formula & space group & case & observed & theory & remark & atomic volume [Å³ per atom] \\
\hline
monoclinic SnGe$_{2}$Se$_{3}$ & #12 & biaxially strained by +2.25% in the (010) plane & - & DFT (LDA) & - & 23 \\
trigonal Zr$_{3}$Mo$_{3}$CN$_{5}$ & #156 & - & - & DFT-PBE & - & 11 \\
rhombohedral W$_{2}$CGe & #166 & - & - & DFT-r2SCAN & - & 13 \\
rhombohedral ZrHfGeN & #160 & under uniaxial strain of -1.5% in the [0001] direction & - & PET-OMat-S (machine-learned potential) & - & 16 \\
trigonal Zn$_{4}$Ta$_{2}$O$_{9}$ & #165 & - & - & SevenNet-l3i5+D3(BJ) (machine-learned potential) & - & 11 \\
epsilon-GaSe & - & - & volume = 24.14 Å³/atom (diffraction) & PBE+D3 & - & 25 \\
tetragonal ZrO$_{2}$ & #137 & - & volume = 11.16 Å³/atom (diffraction) & DFT-r2SCAN & doubtful: two programs disagree under PBEsol & 11 \\
Cu2GeHfO4 & P-3m1 & - & - & DFT-r2SCAN & - & 14 \\
alpha-quartz SiO$_{2}$ & - & - & volume = 12.57 Å³/atom (diffraction) & PET-OMAD-S+D3(BJ) (machine-learned potential) & - & 12 \\
tetragonal CdPbSb$_{2}$ & #115 & under 2 GPa pressure & - & PET-OMAD-S (machine-learned potential) & - & 34 \\
orthorhombic Ag$_{3}$Cu$_{3}$SnSb & #25 & - & - & DFT-PBEsol & - & 16 \\
cubic In$_{4}$AsN$_{3}$ & #215 & - & - & PET-MAD-S 1.6 (machine-learned potential) & - & 18 \\
trigonal Mo$_{3}$RuCo$_{2}$Si$_{3}$ & #156 & - & - & DFT-PBE & - & 15 \\
Bi2InSbTe6 & R3m & - & - & rVV10 & - & 35 \\
Ni & Fm-3m & - & volume = 10.94 Å³/atom (293 K, diffraction) & DFT-r2SCAN & - & 11 \\
tetragonal MnFeCo$_{3}$Ni$_{3}$ & #115 & - & - & DFT-r2SCAN & - & 11 \\
CdZnS2 & P-4m2 & - & - & DFT-PBE & - & 23 \\
WC-type NbN & #187 & - & volume = 10.44 Å³/atom (diffraction) & DFT-PBEsol & - & 11 \\
Ti4C3N & Pm-3m & - & - & DFT (LDA) & - & 10 \\
monoclinic TiNbVN$_{3}$ & #5 & - & - & DFT-PBE & - & 10 \\
tetragonal LaIrSi$_{3}$ & #107 & - & volume = 17.99 Å³/atom (diffraction) & PET-MAD-S 1.6 (machine-learned potential) & - & 18 \\
orthorhombic ScTaH$_{2}$ & #47 & - & - & DFT-PBEsol & - & 11 \\
orthorhombic W$_{3}$Nb & #65 & - & - & DFT-r2SCAN & - & 16 \\
tetragonal ordered Sn$_{0.5}$Si$_{0.5}$O$_{2}$ & #113 & - & - & CHGNet 0.3.0 (machine-learned potential) & - & 10 \\